As measured, WMoS2Se2 (alloy, P63/mmc) has an optical gap of 1.74 eV (nanostructure, UV-Vis absorbance). Calculations on a freestanding sheet of WMoS₂Se₂ [Pmc2₁] (1 monolayer) with HSE06+D3(BJ) yield a calculated Eg of 2.08 eV.
Calculations on BaPdS₂(110) [Cmcm] (film 11.3 angstroms in thickness) with HSE06 yield a calculated Eg of 1.70 eV.
With HSE06, we obtain for K2PtCl6-type K₂TiCl₆(111) (film 22.5 angstroms in thickness) a calculated Eg of 3.56 eV.
Calculations on Cu₅In [P-62m] with HISS yield a calculated Eg of 0.00 eV.
Experimentally, Ag2SnSe3 (phase not stated) has a band gap of 0.81 eV (293 K, photoelectric measurements). Calculations on Ag₂SnSe₃ [Cmc2₁] with r2SCAN+D3(BJ)-ATM yield a calculated Eg of 0.20 eV.
With PBEsol, we obtain for Ca₈RhAg₂ [C2/m] a calculated Eg of 0.00 eV.
Calculations on Ru₆Pt(11-20) [R-3m] (film 4.0 angstroms in thickness) with HSE06 yield a calculated Eg of 0.00 eV.
Calculations on Mg₃PtPd(010) [Cmcm] (film 15.9 angstroms in thickness) with rev-vdW-DF2 yield a calculated Eg of 0.00 eV.
With r2SCAN, we obtain for L12 NbRh₃(311) (film 3.5 angstroms in thickness) a calculated Eg of 0.00 eV.
With MS-PBEl, we obtain for a film, in (001) orientation, of SrMg₂Ag (roughly 13 Å in thickness, outermost Mg sites occupied by Cd) a calculated Eg of 0.00 eV.
Calculations on TaNb₂Mo₅(100) [I4/mmm] (film 11.2 angstroms in thickness) with HSE12s yield a calculated Eg of 0.00 eV.
In the lab, bulk AgP2BiSe6 (R-3) shows a band gap of 1.4 eV (powder, 295 K, diffuse reflectance). Calculations on a sheet of AgP2BiSe6 [R-3] (1 layer) with HSE06@PBE yield a calculated Eg of 2.43 eV.
Calculations on a film, in (110) orientation, of Fe₄CoAl (roughly 8 Å in thickness, outermost Al sites occupied by Ga) with HSE06 yield a calculated Eg of 0.00 eV.
Calculations on CoAgCu [P2/m] with HSE06 yield a calculated Eg of 0.00 eV.
Calculations on a film, in (10-10) orientation, of ScRuIn (thickness ≈ 11 Å, indices referred to the ordered cell, Si substituted for the outermost In) with HSE03 yield a calculated Eg of 0.00 eV.
With HSE06, we obtain for Mg₂YAs₂(0001) [P-3m1] (film 13.7 angstroms in thickness) a calculated Eg of 0.00 eV.
Calculations on a film, in (100) orientation, of Sc₄Ga₂O (thickness ≈ 8 Å, indices referred to the ordered cell, Al substituted for the outermost Sc) with HISS yield a calculated Eg of 0.00 eV.
With HSE06, we obtain for a film, in (010) orientation, of Pt₂B (roughly 8 Å in thickness, outermost Pt sites occupied by Ni) a calculated Eg of 0.00 eV.
Calculations on LiYS₂(110) [I4₁/amd] (film 9.5 angstroms in thickness) with HSE06 yield a calculated Eg of 2.67 eV.
With r2SCAN, we obtain for Nb₆Ta₅Ti [Immm] a calculated Eg of 0.00 eV.
With GFN1-xTB (tight binding), we obtain for ordered Sn₀.₁₂₅Ge₀.₆₂₅Si₀.₂₅ [I-4] (remark: doubtful: the gap is so narrow that the bands may be crossed or inverted) a calculated Eg of 0.08 eV.
In experiments on bulk AuGa (B31, Pnma), the band gap is 0 eV (a metal, no gap). Calculations on AuGa(110) [Pnma] (film 4.7 angstroms in thickness) with HSE06 yield a calculated Eg of 0.00 eV.
Calculations on MgZn2Se3 [P3m1] with PBEsol yield a calculated Eg of 1.45 eV.
With HSE06+D3, we obtain for Mo₄S₆TeSe [P1] a calculated Eg of 1.44 eV.